{"compound": "Ru5ZnGe4", "space_group": "#123", "method": "DFT (r2SCAN)", "net magnetization [μB/atom]": 0.00}
{"compound": "Sr5La5CuNi4O20", "space_group": "#1", "system": "face: (1 1 3)", "method": "DFT (r2SCAN)", "area fraction of {113} facets in the Wulff shape [%]": 5}
{"compound": "Lu4MnS7", "space_group": "C2/m", "method": "DFT (r2SCAN)", "modulus of elasticity in shear [GPa]": 35, "elastic modulus (E) [GPa]": 92}
{"compound": "GaAl7N8", "space_group": "#8", "system": "substitutional Cd on the Ga site (CdGa)", "method": "r²SCAN, against HSE06's band edges", "acceptor level above the VBM [eV]": 1.30, "depth of the deepest CTL from the closest band edge [eV]": 1.30, "defect emission peak energy [eV]": 3.44, "defect capture barrier Eb (classical) [eV]": 6.08}
{"compound": "EuZnGe", "space_group": "#194", "method": "r²SCAN+rVV10", "net magnetization [μB/atom]": 2.34, "measured": "saturation moment per atom = 2.333 μB (hexagonal ZrBeSi-type, single crystal, in a saturating field, 1.8 K, SQUID magnetometry)"}
{"compound": "Y2N", "space_group": "#166", "system": "(10-14) surface plane", "method": "r²SCAN+rVV10", "E_surf [J m-2]": 1.19}
{"compound": "Rh2ZnGa", "space_group": "#123", "system": "(102) surface plane", "method": "DFT (r2SCAN)", "vacuum work function [eV]": 4.74}
{"compound": "CsMo6Te7", "space_group": "R-3", "method": "r²SCAN+rVV10", "bulk modulus [GPa]": 35}
{"compound": "Na3SnF7", "space_group": "#74", "system": "(121) surface plane", "method": "r²SCAN+rVV10", "remark": "about 0.3 eV more on a face of like energy", "semilocal ionisation potential IP = E_vac − EV [eV]": 8.53, "semi-local DFT electron affinity (EA) [eV]": 2.96}
{"compound": "HfZr3O", "space_group": "#148", "system": "(10-11) surface plane", "method": "DFT (r2SCAN)", "E_surf [J m-2]": 2.05}
{"compound": "pyrite-type MgSe2", "space_group": "Pa-3", "method": "hybrid DFT (HSE06)", "V/N [Å³ per atom]": 22.5}
{"compound": "SbB31N32", "space_group": "#44", "method": "HSE06+D3", "calculated VBM–CBM gap [eV]": 1.58}
{"compound": "Hf3V3N", "space_group": "#227", "method": "r²SCAN+rVV10", "ρ_calc [g/cc]": 10.83, "energy above the lowest-energy combination of other phases [meV/atom]": 4, "atomisation energy per atom [eV/atom]": 6.28, "DOS(EF) [per eV per atom]": 0.97}
{"compound": "Na2Sn2Se3", "space_group": "I213", "method": "r²SCAN+rVV10", "net magnetization [μB/atom]": 0.00}
{"compound": "Li3DyPd8Sn4", "space_group": "P4/mmm", "method": "RPBE", "remark": "+0.63 eV on another face", "E_ads(O) − E_ads(CO) (RPBE) [eV]": -0.048}
{"compound": "Ga3AlSb4", "space_group": "#215", "system": "neutral Al vacancy (VAl)", "method": "r²SCAN+rVV10", "net magnetic moment of the vacancy supercell relative to the pristine supercell [μ_B]": 0.00}
{"compound": "Ba3In2Sb4", "space_group": "Pnnm", "method": "r²SCAN+rVV10", "bulk modulus [GPa]": 33}
{"compound": "V2AlN", "space_group": "#194", "system": "(0001) surface plane", "method": "DFT (r2SCAN)", "remark": "on the V side of (0001), with the saddle 0.38 eV below the gas", "H2O dissociation barrier starting from the gas-phase molecule at the r2SCAN level [eV]": 0.00}
{"compound": "Sc2Ti2O7", "space_group": "#12", "method": "hybrid DFT (HSE06)", "calculated lowest direct bandgap [eV]": 5.58}
{"compound": "Al2Ti7O15", "space_group": "C2/m", "system": "(001) surface", "method": "DFT (r2SCAN)", "r2SCAN-calculated fluorine adsorption energy ΔE_F [eV]": -3.007}
{"compound": "LaAg2Bi2", "space_group": "#129", "method": "r²SCAN+rVV10", "enthalpy of formation [eV/atom]": -0.33}
{"compound": "Hg2InBr", "space_group": "#63", "system": "(131) surface plane", "method": "r²SCAN+rVV10", "valence band maximum below the vacuum level [eV]": 4.90}
{"compound": "HeW44Mo20", "space_group": "Cm", "system": "no spin", "method": "DFT (r2SCAN)", "enthalpy of formation [eV/atom]": 0.09}
{"compound": "LTO lanthanum cuprate", "system": "(001) surface plane", "method": "DFT (r2SCAN)", "E_surf [J m-2]": 1.00}